DFT results

| Crystal | Symmetry | System | lab value | Functional | Volume [Å³/atom] |
|---|---|---|---|---|---|
| LaAuGa | Imm2 | - | - | r2SCAN meta-GGA | 23.2 |
| PtAuAg<sub>2</sub> | P4mm, No. 99 | - | - | DFT (PBEsol) | 16.2 |
| Cu<sub>2</sub>CdVS<sub>2</sub>Se<sub>2</sub> | Fmm2, No. 42 | - | - | HSE06 hybrid DFT | 21.5 |
| MgLaNi<sub>2</sub>P<sub>2</sub> | P-3m1, No. 164 | - | - | r2SCAN meta-GGA | 16.0 |
| MgLa<sub>2</sub>SnO<sub>6</sub> | R-3, No. 148 | - | - | HSE06 hybrid DFT | 12.8 |
| CoZnSn<sub>2</sub>O<sub>6</sub> | R3, No. 146 | - | - | HSE06 hybrid DFT | 11.4 |
| SrAgZnAl<sub>2</sub> | Imm2, No. 44 | - | - | DFT (PBEsol) | 20.9 |
| VTaGe<sub>4</sub> | P-1, No. 2 | - | - | r²SCAN+SOC | 15.3 |
| CaAg<sub>2</sub>SiS<sub>4</sub> | I222, No. 23 | - | - | optB86b-vdW | 20.9 |
| Li<sub>2</sub>InGaTe<sub>4</sub> | I-4, No. 82 | - | - | r2SCAN meta-GGA | 31.7 |
| Ag5Al | P4/mmm | - | - | AM05 | 16.4 |
| Ti<sub>3</sub>Zr | Cmmm, No. 65 | - | - | BLYP | 19.4 |
| Cs<sub>2</sub>PdF<sub>6</sub> | P-3m1, No. 164 | - | Cs2PdF6 (Fm-3m): volume = 20.25 Å³/atom (diffraction) | DFT (PBEsol) | 18.4 |
| La<sub>3</sub>Bi<sub>6</sub>SbAs<sub>2</sub> | C2/m, No. 12 | -0.5% biaxial strain in the (010) plane | - | r2SCAN meta-GGA | 29.0 |
| Ra<sub>3</sub>Sr<sub>3</sub>S<sub>2</sub>O<sub>4</sub> | P-1, No. 2 | - | - | DFT (PBEsol) | 23.7 |
| VSb<sub>2</sub> | I4/mcm, No. 140 | - | volume = 20.18 Å³/atom (293 K, diffraction) | HISS | 19.3 |
| Ag3AlGa2S6 | P31m | - | - | HSE06 hybrid DFT | 18.8 |
| RbBrF<sub>2</sub> | R-3m, No. 166 | - | - | r²SCANh | 26.9 |
| TaSnSSe3 | P3m1 | - | - | rVV10 | 23.7 |
| Ba3InO | Pm-3m | - | - | MACE-MPA-0 (machine-learned potential) | 33.9 |
| TaPt<sub>8</sub> | I4/mmm, No. 139 | +0.8% uniaxial strain along [100] | - | r2SCAN meta-GGA | 15.4 |
| AcZn<sub>2</sub>PAs<sub>3</sub>N | Cm, No. 8 | - | - | r2SCAN meta-GGA | 21.1 |
| orthorhombic SrCuO<sub>2</sub> | - | at 2.5 GPa | - | r2SCAN meta-GGA | 13.9 |
| ilmenite-type SnTiO<sub>3</sub> | R-3, No. 148 | - | - | vdW-DF-cx | 15.1 |
| HfTaW | Imma, No. 74 | - | - | r2SCAN meta-GGA | 19.0 |
| Ta2MoN3 | R32 | +1% uniaxial strain along [0001] | - | r²SCAN+SOC | 10.6 |
| Ti<sub>2</sub>AgZnGa<sub>2</sub> | P-6m2, No. 187 | at 12 GPa | - | rev-vdW-DF2 | 14.5 |
| CdHg<sub>2</sub>ZnS<sub>4</sub> | Amm2, No. 38 | - | - | DFT (PBEsol) | 23.5 |
| Nb<sub>2</sub>CSe<sub>2</sub> | C2/m, No. 12 | - | - | HSE06+D3(BJ) | 16.2 |
| HfCr<sub>2</sub> | Fd-3m, No. 227 | - | - | MS2 | 14.5 |
| Pd2GeSi | Pmc21 | - | - | HSE12+SOC | 15.2 |
| PbMoF6 | R-3 | - | - | HSE06 hybrid DFT | 20.8 |